DFT results

[r2SCAN] MgO (F-43m): calculated bandgap energy = 4.3 eV; vs expt.: MgO (Fm-3m): band gap 7.77 eV (reflectance)